Calculated properties

AgIn₂Nb (P4/mmm, no. 123); r2SCAN; cell volume per atom 19.4 Å^3/atom
CGeMn₃ (Cmcm, no. 63); r2SCAN; cell volume per atom 11.8 Å^3/atom [measured: CGeMn3 (I4/mcm): volume 11.68 Å³/atom (diffraction)]
SrAgTe2 (I4/mmm); r2SCAN+rVV10; cell volume per atom 28.9 Å^3/atom
Cs5Ce2Cl12 (C2/m); r2SCAN+U; cell volume per atom 36.3 Å^3/atom
Cd₂Na₃O₆Os (C2/m, no. 12); r2SCAN; cell volume per atom 12.4 Å^3/atom
MgNbRh₂ (Fm-3m, no. 225); r2SCAN; cell volume per atom 15.3 Å^3/atom
La₂N₃Si (Cmce, no. 64); r2SCAN; cell volume per atom 15.0 Å^3/atom
Ca5Mg3 (P4/mmm); r2SCAN; cell volume per atom 34.4 Å^3/atom
MgMn₂Zr₃ (P4/mmm, no. 123); r2SCAN; cell volume per atom 20.4 Å^3/atom
Ca₃Ge₃Rh (Cmcm, no. 63); r2SCAN; cell volume per atom 22.0 Å^3/atom
V3W3Cr (P-1); r2SCAN; cell volume per atom 14.1 Å^3/atom
PdScZn₁₁ (C2/m, no. 12); r2SCAN; cell volume per atom 14.8 Å^3/atom